Computed values

ZrMnPt2 (P4/mmm), neutral Mn-on-Pt antisite, 32-atom cell by GGA-PBEsol -> N(E) within ~0.4 eV of E_F 0.636 states/eV per atom, spin polarization near the Fermi level -63.88 %, net spin magnetisation per cell 25.88 Bohr magnetons, maximum atom-resolved spin moment 3.078 Bohr magnetons
Al2S2Te (#109) by HSE -> formation enthalpy -1.00 eV/atom
Ni2Mo2NbTi7 (#107) by r2SCAN+rVV10 -> formation enthalpy -0.11 eV/atom
Sn3Cu4Au (#25), gold-site zinc, site fraction 1/4 by GGA-PBEsol -> N(E) within ~0.4 eV of E_F 0.384 states/eV per atom
AgAu4Ni (#123), (110) facet, 8.1-Å-thick slab by r²SCAN -> specific surface energy 1.21 J/m²
Ba2CN2I2 (#12), (010) facet, 4.7-Å-thick slab by r2SCAN+SOC (remark: doubtful: it includes the strain energy of another functional's geometry) -> specific surface energy 0.25 J/m²
AuSrP (#198), strontium-site potassium, site fraction 1/8 by HSE (remark: doubtful: it includes the strain energy of another functional's geometry) -> energy of substitution 2.01 eV
Hf3S3Se2Te (#8) by HSE06+D3 -> calculated min. direct gap 0.847 eV
Ag13Sc13S2O24 (#2), distant dopant pair by RS-DDH -> calculated largest energy gap near the Fermi level 3.592 eV, calculated E_LUMO − E_HOMO 3.592 eV
Ca2Ni3CuGa4 (P-4m2), neutral Ni vacancy (5-fold site), 30-atom cell, from the pure elements by PET-OMat-S (machine-learned potential) -> defect formation energy 0.77 eV
Ge3Si7C2 (#156), neutral vacancy on the germanium sublattice (next to 4 Si), 48-atom cell, chemical potentials of the pure elements by PET-OMAD-S (machine-learned potential) -> defect formation energy 1.39 eV
YSc2N (R-3m), neutral Sc vacancy, 36-atom cell by DFT-LDA -> N(E) within ~0.4 eV of E_F 0.982 states/eV per atom
Rh6Ti2B (#225), (111) facet, 9.0-Å-thick slab by GGA-PBEsol -> specific surface energy 2.60 J/m²
Ni4SrP2, slab cut parallel to the (001) plane, film thickness ~9 Å, plane indexed on the ordered lattice, Ba replacing the outermost Sr atoms by N12 -> N(E) within ~0.2 eV of E_F 0.908 states/eV per atom
Sn3SeTe2 (P-3m1), (11-20) surface, 6.5 Å film by N12-SX -> calculated E_g 0.00 eV
BiCa2SbO6 (#146), bismuth-site lead, site fraction 1/4 by vdW-DF (remark: doubtful: it includes the strain energy of another functional's geometry) -> energy of substitution 0.82 eV
ZnCdS2 (#216), neutral sulfur self-interstitial, simulation box of 32 atoms by HSE -> maximum atomic displacement in the host lattice 1.123 angstrom
ZrSe2 (#194), selenium-site iodine (site 2 of 2), site fraction 1/24 by HSE06+D3(BJ) -> calculated largest energy gap near the Fermi level 0.558 eV, calculated E_LUMO − E_HOMO 0.000 eV; vs experiment: undoped ZrSe2 (P-3m1): band gap 1.18 eV
tavorite-type NiLiSO4F by HSE -> calculated largest energy gap near the Fermi level 5.651 eV, calculated E_LUMO − E_HOMO 5.651 eV, maximum atom-resolved spin moment 1.788 Bohr magnetons
Pd3Ge4 (#166), palladium-site cadmium (next to 7 Ge and 1 Pd), site fraction 1/12 by BEEF-vdW -> N(E) within ~0.4 eV of E_F 0.404 states/eV per atom
Nb2MnGe (#40) by GGA-PBEsol -> N(E) within ~0.4 eV of E_F 0.616 states/eV per atom, G_H 96.35 GPa, Young's modulus (Voigt–Reuss–Hill average) 250.4 GPa, highest Γ-point phonon frequency of the simulation cell 326.4 cm⁻¹, ν_H 0.299, aggregate compressional wave velocity V_P 6.178 km s⁻¹
scheelite ZrGeO4, zirconium-site vanadium, site fraction 1/8 by r2SCAN-L -> net spin magnetisation per cell 0.999 Bohr magnetons, maximum atom-resolved spin moment 1.015 Bohr magnetons
Ta3Sn (Pm-3n), Hf substituting for Ta, 1 in 24 by r²SCAN -> a 5.304 angstrom, average distance from the dopant site to its 14 nearest neighbors 3.106 angstrom, volumetric strain based on volume per atom 0.630 %
CdAg2GeSeTe3 (#8), (010) facet, 13.3-Å-thick slab by HSEsol -> E_vac − E_CBM 4.57 eV
Cd4KRbCs2P4 (#12) by r²SCAN -> atomic volume 30.9 Å³/atom
Ba4ScBi3O12 (Im-3m), neutral O vacancy (next to 2 Bi), 40-atom cell, from the pure elements by MACE-MPA-0 (machine-learned potential) -> defect formation energy 1.99 eV
LaBSiO5 (P31), neutral Cu interstitial, 24-atom cell by GGA-PBEsol (remark: doubtful: the result may have an error that comes from the set-up or the analysis) -> maximum atom-resolved spin moment 0.105 Bohr magnetons
Li2S (#194), (11-20) facet, 9.7-Å-thick slab by PET-OMat-S (machine-learned potential) -> specific surface energy 0.45 J/m²
PdPtNi2Sn4 (P4mm) by PET-OMat-S (machine-learned potential) -> ΔE_mix vs. P4mm PdNiSn2 and P4mm PtNiSn2 1.160 meV per atom
Pt3TeS3Se2 (P3m1), neutral Te vacancy, 36-atom cell by HSE06+D3(BJ) -> N(E) within ~0.4 eV of E_F 0.144 states/eV per atom
CaRb4Br6 (#167), neutral vacancy on the rubidium sublattice (6-fold site), 44-atom cell, chemical potentials of the pure elements by MACE-MPA-0 (machine-learned potential) -> defect formation energy 2.65 eV
W9V2Nb (#71) by SOGGA11 -> formation enthalpy -0.08 eV/atom